AgAuZnSiTe4 (I-4) / GW (G₀W₀@HSE06) / theoretical E_gap: 0.79 eV
Ta6FeP2 (P-62m), +2.25% shear strain between [1-100] and [11-20] / HSE12s+SOC / theoretical E_gap: 0.00 eV
ordered Ba0.5Sr0.5FeO3 (P4/mmm) / DFT (r2SCAN) / E_f: -2.26 eV per atom
FeAl (Pm-3m), -2% uniaxial strain along [110] / HISS / theoretical E_gap: 0.00 eV [expt.: unstrained FeAl (Pm-3m): band gap = 0 eV (metallic, no gap)]
ordered Cd0.6Hg0.4S (Imm2), -0.75% biaxial strain in the (001) plane / DFT (r2SCAN) / V/N: 25.6 Å3/atom
MgSn2I6 (C2/m) / DFT (LDA) / harmonic average of the effective mass of holes over crystal directions: 1.075 mₑ / G_VRH: 7.76 GPa / aggregate Young's modulus Y (VRH): 20.96 GPa / νH: 0.350
Ca3PdGa3Ge2 (P-62m) / PET-OMAD-S (machine-learned potential) / K0: 65 GPa
In2B2N3As (P3m1) / hybrid DFT (HSE06) / DOS within ~0.2 eV of EF: 0.175 states/eV per atom
KOsOCl4 (C2/m) / HSE06+D3(BJ) / theoretical E_gap: 0.00 eV
RuZr5N5 (C2/m), +3% uniaxial strain along [100] / DFT-PBEsol (remark: doubtful) / strain energy Es: 6.863 meV atom⁻¹
ScWN3 (Pmc21) / DFT-PBEsol / K0: 188 GPa
H4Pb2CuO4I2 (P4mm) / SCAN / net spin moment: 0.08 μ_B/atom